Computed values

Crystal & Space group & System & Theory & Remark & Result & measured \\
\hline
CsLiZnF6 & P312 & - & HSE06 & - & lowest zone-center optical phonon frequency (negative if imaginary) -459.1 cm-1 & - \\
titanium monoxide & P-62m & - & PET-MAD-S 1.6 (machine-learned potential) & - & lowest zone-center optical phonon frequency (negative if imaginary) 275.6 cm-1 & - \\
Cd2OSe & P3m1 & at 1 gigapascals & PBEsol & - & lowest zone-center optical phonon frequency (negative if imaginary) 28.85 cm-1 & - \\
Li2La4Pd3Pt3 & I4/mmm & - & PET-MAD-S 1.6 (machine-learned potential) & - & lowest zone-center optical phonon frequency (negative if imaginary) -32.44 cm-1 & - \\
Ca2ScIO6 & R3 & - & PBEsol & - & lowest zone-center optical phonon frequency (negative if imaginary) 137.3 cm-1; ε_∞ (isotropic average) 5.506; direction-averaged n(0) 2.346; optical birefringence (extraordinary minus ordinary) -0.027 & - \\
Y6AlGaSe4 & C2/m & +1.5% biaxial strain parallel to (001) & r2SCAN & - & lowest zone-center optical phonon frequency (negative if imaginary) 83.63 cm-1 & - \\
BaCoSiO6 & P312 & in the BaIrSiO6 lattice & HSE06 & - & lowest zone-center optical phonon frequency (negative if imaginary) 81.05 cm-1 & - \\
Pb6S5 & C2/m & - & r2SCAN & - & lowest zone-center optical phonon frequency (negative if imaginary) -59.72 cm-1 & - \\
B3P2Sb & P3m1 & +0.5% biaxial strain parallel to (0001) & PBEsol & - & lowest zone-center optical phonon frequency (negative if imaginary) 122.4 cm-1; κ_l,avg (300 K) 138.1 W/(m·K); κ_lat ⊥ c at 300 K 170.1 W/(m·K); lattice thermal conductivity parallel to c (300 K) 74.09 W/(m·K); average lattice thermal conductivity of the isotopically pure crystal at 300 K 158.3 W/(m·K) & - \\
Na2SnH6 & Fm-3m & - & PBEsol & - & lowest zone-center optical phonon frequency (negative if imaginary) -440.2 cm-1 & - \\
HfTiPt2W2 & Imm2 & in the HfTiNi2W2 lattice & PBEsol & - & lowest zone-center optical phonon frequency (negative if imaginary) -35.21 cm-1 & - \\
TiCrSi4C6 & Pmm2 & - & MACE-MPA-0 (machine-learned potential) & - & lowest zone-center optical phonon frequency (negative if imaginary) 111.9 cm-1 & - \\
iron tetraboride & Immm & - & HSE06 & - & lowest zone-center optical phonon frequency (negative if imaginary) 441.7 cm-1 & - \\
La2Al3Si & Pmm2 & - & HSE06 & - & lowest zone-center optical phonon frequency (negative if imaginary) 106.1 cm-1 & - \\
BeCdZnTe2Se & C2 & - & r2SCAN & - & lowest zone-center optical phonon frequency (negative if imaginary) 45.43 cm-1; ε_∞ (isotropic average) 7.141; direction-averaged n(0) 2.672 & - \\
ZrNbSe4 & P2/m & - & r²SCAN+D3(BJ) & - & lowest zone-center optical phonon frequency (negative if imaginary) 88.99 cm-1 & - \\
anticotunnite lithium oxide & - & +1% uniaxial deformation along [010] & r²SCAN+D4 & - & lowest zone-center optical phonon frequency (negative if imaginary) 159.5 cm-1; ε_∞ (isotropic average) 2.865; direction-averaged n(0) 1.693 & unstrained Li2O (Fm-3m): electronic permittivity 2.68 (infrared reflectivity), refractive index 1.64 (at 590 nm) \\
RhSn2 & I4/mcm & +2% biaxial strain parallel to (001), zero out-of-plane strain & r2SCAN & - & lowest zone-center optical phonon frequency (negative if imaginary) 71.76 cm-1 & - \\
CaMnF6 & R-3 & +0.5% biaxial strain parallel to (0001) & r2SCAN & doubtful: it relaxed to a cell whose proportions differ from the given one's by over 8% & lowest zone-center optical phonon frequency (negative if imaginary) 104.1 cm-1 & - \\
Ag7Cu & Fmmm & - & EAM (force field) & - & lowest zone-center optical phonon frequency (negative if imaginary) 68.51 cm-1 & - \\
TiCu4Al3 & P4/mmm & - & PET-OMat-S (machine-learned potential) & - & lowest zone-center optical phonon frequency (negative if imaginary) 93.10 cm-1 & - \\
ZrTiGe2Si2 & C2 & - & PET-OMAD-S (machine-learned potential) & - & lowest zone-center optical phonon frequency (negative if imaginary) 119.3 cm-1 & - \\
Sr2ZnPBi & P21/m & - & PBEsol & - & lowest zone-center optical phonon frequency (negative if imaginary) 38.41 cm-1; κ_l,avg (300 K) 1.526 W/(m·K); average lattice thermal conductivity of the isotopically pure crystal at 300 K 1.534 W/(m·K) & - \\
D022 Pd3In & - & +0.75% uniaxial deformation along [110] & HSE06 & - & lowest zone-center optical phonon frequency (negative if imaginary) 132.8 cm-1 & - \\